Hf12Al4C9 (P-31m); r2SCAN meta-GGA; mean atomic volume: 14.5 A^3/atom
Sc4Hg2C3 (P-3m1), no spin; r2SCAN meta-GGA; mean atomic volume: 16.5 A^3/atom
AlCo4LaO3N (P4mm); r2SCAN meta-GGA; mean atomic volume: 11.4 A^3/atom
ZrWC2 (R-3m); r2SCAN meta-GGA; mean atomic volume: 11.5 A^3/atom
RaCl2 (Pnma); r²SCAN+rVV10; mean atomic volume: 31.1 A^3/atom
Pd2La4I3 (P-3m1); r²SCAN+rVV10; mean atomic volume: 34.2 A^3/atom
MgCu2SiSe3S (Cm); HSE06 hybrid DFT; mean atomic volume: 21.4 A^3/atom
Zr2B3 (Cmcm); r2SCAN meta-GGA; mean atomic volume: 11.6 A^3/atom
In3Tl2KSe6 (C2/m); r²SCAN+rVV10; mean atomic volume: 26.7 A^3/atom
Sn2HfMg2Se8 (P4_3); r²SCAN+rVV10; mean atomic volume: 26.4 A^3/atom
Ta3Ba3O10 (C2/m); r2SCAN meta-GGA; mean atomic volume: 14.8 A^3/atom
MnIn16GeAs6Se36 (P1); r²SCAN+rVV10; mean atomic volume: 26.9 A^3/atom
ReTe2 (P-1); r²SCAN+rVV10; mean atomic volume: 26.0 A^3/atom
ZrMo2C2 (R-3m); r2SCAN meta-GGA; mean atomic volume: 12.6 A^3/atom
Na2Ni2Rh2AlSi3 (P4mm); r²SCAN+rVV10; mean atomic volume: 15.6 A^3/atom
Li2ZnMn3O8 (P213); r2SCAN meta-GGA; mean atomic volume: 9.7 A^3/atom; vs measured: volume = 9.82 Å³/atom (diffraction)
Sc3Cu4Te6 (C2/m); r²SCAN+rVV10; mean atomic volume: 23.6 A^3/atom
TlW6Ta13 (P4/nmm); DFT (PBEsol); mean atomic volume: 17.4 A^3/atom
Cs2Cd6Te7 (P42nm); r²SCAN+rVV10; mean atomic volume: 37.8 A^3/atom
NiKBO3 (P2_13); r²SCAN+U; mean atomic volume: 13.1 A^3/atom
Be2GdGe2 (I4/mmm); r2SCAN meta-GGA; mean atomic volume: 15.9 A^3/atom
Al3CdAg4 (P3m1); r2SCAN meta-GGA; mean atomic volume: 17.1 A^3/atom
Sr3Cl2F4 (I4/mmm); r²SCAN+rVV10; mean atomic volume: 18.3 A^3/atom
PbSiO4 (I4_1/amd); r²SCAN+rVV10; mean atomic volume: 11.6 A^3/atom
Al2BiTe4 (P4/nnc); r²SCAN+rVV10; mean atomic volume: 33.4 A^3/atom
Cs2La2S3 (P-3m1); r²SCAN+rVV10; mean atomic volume: 36.6 A^3/atom
La3Sr2BaTe6 (P4/mmm); r²SCAN+rVV10; mean atomic volume: 35.8 A^3/atom
Ga8Gd24O47 (Pm); r2SCAN meta-GGA; mean atomic volume: 14.0 A^3/atom
Hf2GeSi3 (Amm2); r2SCAN meta-GGA; mean atomic volume: 16.6 A^3/atom
BiYCs2S4 (P2/c); r²SCAN+rVV10; mean atomic volume: 29.4 A^3/atom
V2O(BO3) (Pnma); r2SCAN meta-GGA; mean atomic volume: 9.7 A^3/atom
Fe4GeSiB2 (I4/mcm); r2SCAN meta-GGA; mean atomic volume: 10.1 A^3/atom